DFT results

crystal & space group & case & lab value & functional & remark & result \\
\hline
HfZr$_{5}$ & P$\bar{6}$2m & - & - & DFT (r2SCAN) & - & volume 23.3 Å^3/atom \\
Hg$_{3}$Ga$_{2}$Te$_{5}$Br$_{2}$ & Amm2 & - & - & r²SCAN with spin-orbit coupling & - & energy gap from the r2SCAN meta-GGA with spin-orbit interaction 0.56 eV \\
LuBO$_{3}$ (lutetium borate) & C2/m & - & - & DFT (r2SCAN) & - & net spin moment 0.00 μB/atom \\
Sr2ZnTeO6 & I4/m & - & - & DFT (r2SCAN) & - & clamped-ion permittivity ε$_{∞}$ computed with the r2SCAN functional 3.92 \\
InGaS3 & P-3m1 & - & - & r²SCAN+rVV10 & - & DOS effective mass of electrons m$_{de}$ 0.24 m₀; minimum directional electron effective mass 0.20 m₀; heaviest principal electron mass 0.41 m₀; energy separation to the next conduction band at the CBM 0.41 eV; valence-band DOS effective mass 5.65 m₀; hole effective mass in the lightest direction 1.17 m₀ \\
CsRb2I6Br & C2/m & - & - & r²SCAN+rVV10 & - & min. optical phonon freq. (Γ point) 28 cm⁻¹; frequency of the highest optical mode at the Γ point (LO–TO splitting included) 169 cm⁻¹ \\
Ca2Au2Pb & P4/mbm & - & - & r²SCAN, from the optical spectrum & - & free-carrier plasma energy 5.22 eV \\
LiSrN & Pnma & - & - & optB86b-vdW & - & net spin moment 0.00 μB/atom \\
BaPtBr$_{6}$ & F$\bar{4}$3m & - & - & r²SCAN+rVV10 & - & ρ 5.25 g/cc; energy above the lowest-energy combination of other phases 41 meV atom⁻¹; E$_{coh}$ 3.31 eV atom⁻¹ \\
Zr$_{5}$CuBi$_{3}$ & P6$_{3}$/mcm & - & - & a learned potential, Reuss's bound at 300 K, on a structure that the potential relaxed and DFT didn't & - & K$_{R}$ (300 K, MLIP) 112.4 GPa \\
Hg$_{2}$Sb$_{4}$O$_{5}$Br$_{4}$ & C2/c & - & - & DFT (r2SCAN) & - & ρ 5.44 g/cc; energy above the lowest-energy combination of other phases 23 meV atom⁻¹; E$_{coh}$ 3.09 eV atom⁻¹ \\
LiAg$_{2}$CoF$_{6}$ & P$\bar{1}$ & - & - & r²SCAN+U & - & maximum atomic magnetic moment μ$_{max}$ 3.09 Bohr magnetons; magnetisation μ$_{0M}$ 0.00 T \\
Li$_{7}$TlSe$_{2}$ & I4/mmm & - & - & r²SCAN+rVV10 & - & net spin moment 0.00 μB/atom \\
β-rubidium silanide & - & - & - & r²SCAN+rVV10 & - & highest value of the Brillouin figure n⁷p²/(ρv) 1985.8 10⁻⁹ m² s/kg; pressure coefficient of the mean refractive index 68.10 10⁻³ per GPa; highest photoelastic stress coefficient 29.9 per TPa; largest longitudinal-mode acousto-optic figure of merit 114.2 10⁻¹⁵ s³/kg \\
CsIO$_{3}$ (cesium iodate) & Pmn2$_{1}$ & - & - & r²SCAN+rVV10 & - & effective hole mass m$_{h}$* along the direction of largest mass 1.31 m₀; energy separation between the highest and second-highest valence bands at the VBM k-point 0.69 eV; minimum interband spacing to the next-higher band over near-edge electron states 0.34 eV; minimum energy spacing between the highest and second-highest valence bands near the band edge 0.59 eV; absolute CBM offset between spin channels 0.00 eV; splitting between the spin-up and spin-down valence band maxima 0.00 eV \\
hexagonal potassium antimonide & - & - & volume 42.02 Å³/atom (diffraction) & optB86b-vdW & - & volume 41.8 Å^3/atom \\
ThTi2O6 & C2/m & - & density 6.08 g/cm³ (β, brannerite, single crystal, from lattice constants, X-ray) & DFT (r2SCAN) & - & ρ 6.07 g/cc; energy above the lowest-energy combination of other phases 0 meV atom⁻¹; E$_{coh}$ 7.21 eV atom⁻¹ \\
KTb2CuS4 & Cmcm & - & - & DFT (PBEsol) & - & PBEsol ω$_{min}$ over optical phonons at Γ and cell-doubling phonons 25 cm⁻¹ \\
KAsS$_{2}$ & Cc & - & - & rev-vdW-DF2 & - & volume 28.5 Å^3/atom \\
AcBO$_{3}$ & R3m & - & - & DFT (r2SCAN) & - & volume 13.3 Å^3/atom \\
K2NbO3F & I4mm & - & - & r²SCAN+rVV10 & - & heat of formation -2.87 eV atom⁻¹ \\
LiI & P63mc & - & LiI (P63mc): optical gap 6.12 eV (film, exciton spectrum) & hybrid DFT (HSE06) & - & calculated direct gap E$_{g}$^dir 5.47 eV \\
SrLa$_{2}$H$_{4}$O$_{2}$ & I4/mmm & - & - & DFT (r2SCAN) & - & heat of formation -1.81 eV atom⁻¹ \\
2H-tantalum disulfide & - & - & - & r²SCAN+rVV10 & - & optical transmission window width above the lowest-energy plasmon 0.68 eV; hyperbolic bandwidth 0.41 eV; chroma √(a*² + b*²) 4; perceptual lightness L* 59; a* (redness/greenness) -2; CIELAB yellow-blue coordinate b* -3 \\
K3O(NO2) & P-421m & - & - & r²SCAN+rVV10 & - & net spin moment 0.00 μB/atom \\
SrCu & P6$_{3}$/mmc & - & - & r²SCAN+rVV10 & - & spin polarization of the current (negative for minority spin) 0.0 %; r.m.s. velocity on the Fermi surface 6.03 10⁵ m/s; lowest Drude plasma frequency in any crystal direction 3.83 eV; ρ$_{0λ}$ 20.5 10⁻¹⁶ Ω m²; best-axis resistivity scaling figure of merit ρ$_{0}$ × λ 19.5 10⁻¹⁶ Ω m²; ρ$_{0λ}$ along the worst transport axis 21.1 10⁻¹⁶ Ω m² \\
(BrCl)2(BrF3) & P1 & - & - & DD-r²SCANH with spin-orbit coupling & - & difference between the lowest direct and fundamental band gaps (E$_{dir}$ − E$_{g}$) in DD-r2SCANH 0.03 eV \\
RbSbF$_{6}$ (rubidium hexafluoroantimonate) & R$\bar{3}$ & gap: G0W0 & - & the Bethe-Salpeter equation (on r²SCAN's bands) & - & BSE binding energy of the lowest singlet exciton 3.221 eV; first bright exciton energy above S$_{1}$ 828 meV; energy difference ΔE between the first non-dark singlet state and the lowest singlet state 634 meV; total oscillator strength of the lowest bright exciton 2.09 per nm³; f$_{osc}$ (first bright exciton, optimal polarization) 3.1 per nm³; singlet–triplet exchange splitting of the lowest exciton 378.6 meV \\
Li$_{2}$SbAs & P2$_{1}$/c & - & - & DFT (r2SCAN) & - & static relative permittivity 21.0 \\
MoRe$_{2}$B$_{2}$ & P4/mbm & - & - & DFT (r2SCAN) & - & heat of formation -0.14 eV atom⁻¹ \\
(2 1 1)-oriented Hg$_{2}$Cd surface & I4/mmm & - & - & DFT (r2SCAN) & - & surface energy σ 0.39 J/m2 \\
TmOCl & R$\bar{3}$m & - & - & vdW-DF-cx & 4f levels left out & calculated difference between the minimum direct gap and the fundamental band gap of the freestanding monolayer 0.41 eV; single-layer E$_{vac}$ − E$_{VBM}$ (E$_{vac}$ − E$_{F}$ for a metal) 8.01 eV; vacuum level difference across the freestanding monolayer 0.00 eV; calculated ΔE$_{g}$ (free-standing 1L − bulk) 0.08 eV; E$_{exf}$ 14.6 meV/Å^2 \\